Simulation summary

According to PBE0+SOC, Pb₆SnSe₇ (space group I4/mmm, No. 139) has a calculated band gap of 0.47 eV.

According to B3LYP, alpha-HgS has a calculated band gap of 2.51 eV. Experiment gives HgS (P3221) a band gap of 2.1 eV (red form).

At the r2SCAN+rVV10 level, Co₅Al₃ (space group Im-3m, No. 229) shows a calculated band gap of 0.00 eV.

According to LDA, ScPd₄AlGa₂ (space group P4/mmm, No. 123) has a calculated band gap of 0.00 eV.

According to LDA, CaBi (space group P6₃/mmc, No. 194) ((0001) plane strained biaxially by +1.6%) has a calculated band gap of 0.00 eV.

According to HSE06, YZnSi (space group I4₁md, No. 109) has a calculated band gap of 0.00 eV.

At the CAM-B3LYP level, K₂PtSe₂ (space group Immm, No. 71) (same cell size and shape as K₂PtS₂) shows a calculated band gap of 5.10 eV.

According to DD-r2SCANH, Cs₂BaCaZnSe₄ (space group Cm, No. 8) (+3% (010) biaxial strain, out-of-plane dimension fixed) has a calculated band gap of 3.44 eV.

At the HSE06 level, fluorite CaF₂ shows a calculated band gap of 9.40 eV. As measured, it has a band gap of 12.0 eV.

At the PBEsol level, LuScSe2O6F2 (space group Pm) shows a calculated band gap of 3.62 eV.

According to WC, GaAl₂PAs₂ (space group P3m1, No. 156) (at a pressure of 2 GPa) has a calculated band gap of 1.12 eV.

At the RS-DDH+SOC level, InGaI₆ (space group C2, No. 5) (same cell size and shape as InGaAt₆) shows a calculated band gap of 2.45 eV.

According to LDA, SrTaO₃ (space group P4/mbm, No. 127) has a calculated band gap of 0.00 eV.

At the r2SCAN+D3(BJ) level, CsK₂AgO₂ (space group I4/mmm, No. 139) shows a calculated band gap of 1.90 eV.

At the r2SCAN level, Na₄Li₂PSb (space group Amm2, No. 38) shows a calculated band gap of 1.19 eV.

According to r2SCAN, Cu₆InSb (space group P-6m2, No. 187) has a calculated band gap of 0.00 eV.

According to HSE06, BaCa₂La (space group P4/mmm, No. 123) has a calculated band gap of 0.00 eV.

At the LDA level, Y₂Sc₆N (space group Fm-3m, No. 225) shows a calculated band gap of 0.00 eV.

At the DD-r2SCANH level, LiLu₂NbO₆ (space group R3, No. 146) (same cell size and shape as LiSc₂NbO₆) shows a calculated band gap of 6.46 eV.

At the r2SCAN level, TiSi2C3 (space group I-4m2) (+1.5% uniaxial strain along [001]) shows a calculated band gap of 1.11 eV.

According to HSE06, Fr₂KYCl₆ (space group Fm-3m, No. 225) has a calculated band gap of 6.31 eV.

At the HISS level, FeC₂N₂S₂ (space group C2/m, No. 12) (+1.5% [100] uniaxial strain) (remark: not the ground state) shows a calculated band gap of 3.64 eV. In experiments on unstrained FeC2N2S2 (C2/m), the band gap is 3.2 eV (powder, diffuse reflectance).

According to HSE06, Rb₂NbSeCl₅ (space group I4mm, No. 107) (at a pressure of 4 GPa) has a calculated band gap of 2.32 eV.

According to PBEsol+D3(BJ), wurtzite AlN (space group P63mc) (+3% shear strain between [1-100] and [11-20]) has a calculated band gap of 4.32 eV. When unstrained AlN (P63mc) is measured, the band gap is 6.0 eV (direct).